At the LDA level, rhombohedral Bi2Te3 [#166] shows a mean atomic volume of 33 Å^3/atom. As measured, it has a volume of 33.87 Å³/atom (diffraction).
According to PBEsol, a neutral selenium-on-tellurium antisite (SeTe) in rhombohedral ordered PbSe0.75Te0.25 [#166] (32-atom cell, from the pure elements) has a formation enthalpy of -0.3 eV.
According to rev-vdW-DF2, a neutral selenium-site vacancy (VSe) (site 1 of 3) in trigonal ordered WSe1.5Te0.5 [#156] (24-atom cell) has an average nearest-neighbor outward relaxation at the defect site of -0.078 Å and a displacement d_max of the most displaced host atom of 0.095 Å.
According to PBE0, monoclinic ordered Mg0.5Zn0.5SiN2 [#10] has a calculated band gap of 4.4 eV.
At the PBE level, rhombohedral MnS [#166] shows a highest spin magnetic moment among all atomic sites of 4.081 μB. When MnS (α, Fm-3m) is measured, the ordered moment is 5 μB (for Mn, 4.2 K).
At the PBEsol level, L21 NbRu2Al (remark: doubtful: it includes the strain energy of another functional's geometry) shows an E_form of -0.6 eV per atom.
According to PET-OMat-S (machine-learned potential), Ga6AlIn5As3Sb9 [Cm] has a mean atomic volume of 31 Å^3/atom.
According to PET-OMat-S (machine-learned potential), cubic MnFe3 [#221] has an E_form of 0.1 eV per atom.
According to PET-OMat-S (machine-learned potential), tetragonal TiS2 [#122] has an E_form of -1.1 eV per atom. Experiment gives TiS2 (hexagonal, P-3m1) a formation enthalpy of -407.1 kJ/mol (298 K).
At the LDA level, the (010) face of orthorhombic SnHfS3 [#62] (7.4 Å film) shows a CBM depth below vacuum of 4.6 eV.
At the MACE-MPA-0+D3(BJ) (machine-learned potential) level, monoclinic ordered Sn0.75Si0.25S2 [#12] shows a mean atomic volume of 21 Å^3/atom.
According to PBEsol, the (100) face of orthorhombic VMoCo2Si2 [#31] (5.3 Å film) has an E_vac − E_F of 4.9 eV.
According to PBEsol, the (010) surface of HfZrO4 [Pmmn] (7.2 Å film) (remark: doubtful: it includes the strain energy of another functional's geometry) has a surface energy per unit area of 1.1 J/m2.
At the PBE+D3 level, a sheet of rhombohedral Sb2S3 [#166] (1 layer) shows an effective mass of electrons of 0.16 m₀.
At the rev-vdW-DF2 level, delta′-NbN [#194] shows an average DOS within approximately ±0.2 eV of the Fermi level of 0.198 states/eV per atom and a mean Fermi velocity ⟨v_F⟩ of 4.693 10⁵ m/s.
According to MACE-MPA-0 (machine-learned potential), Cu3Sn [Pmmn] has an E_form of 0.0 eV per atom. Measurements on it find a formation enthalpy of -32.8 kJ/mol, or -0.085 eV/atom (orthorhombic Cu3Ti type).
According to r2SCAN, a neutral chromium-on-titanium antisite (CrTi) (site 2 of 2) in tetragonal Ti3CrN4 [#123] (32-atom cell) has an average DOS within approximately ±0.4 eV of the Fermi level of 0.408 states/eV per atom, a near-E_F spin polarization of -5.50 %, a M_tot per cell of 1.55 μB and a highest spin magnetic moment among all atomic sites of 2.693 μB.
At the LAK level, a neutral silicon-on-titanium antisite (SiTi) in rhombohedral TiNiSi4 [#166] (24-atom cell) shows an average DOS within approximately ±0.4 eV of the Fermi level of 0.313 states/eV per atom.
At the GFN1-xTB (tight binding) level, MoNbS2Se2 [P3m1] shows an average DOS within approximately ±0.4 eV of the Fermi level of 0.523 states/eV per atom.
At the PBE level, a neutral titanium-on-zirconium antisite (TiZr) in trigonal ZrTi2N3 [#164] (24-atom cell) shows an average DOS within approximately ±0.4 eV of the Fermi level of 0.415 states/eV per atom.
At the LDA level, the (11-20) face of trigonal AuInTe2 [#156] (9.3 Å film) (remark: doubtful: it includes the strain energy of another functional's geometry) shows a surface energy per unit area of 0.2 J/m2.
According to PBE, the (10-10) face of trigonal Sn3SSe2 [#164] (10.8 Å film) has an ionisation energy of 4.5 eV.
According to PBE0@PBE, the (110) face of zincblende BN (16.6 Å film) has a calculated E_g^dir of 5.279 eV. In experiments on BN (hexagonal layered, P63/mmc), the smallest direct gap is 6.36 eV (film, 300 K, photocurrent excitation spectroscopy).
According to PBE, tetrataenite (NiFe) has a magnetic moment per atom of 1.6 μB per atom. Experiment gives Fe0.5Ni0.5 (alloy, Fm-3m) a saturation moment per atom of 1.65 μB (magnetisation).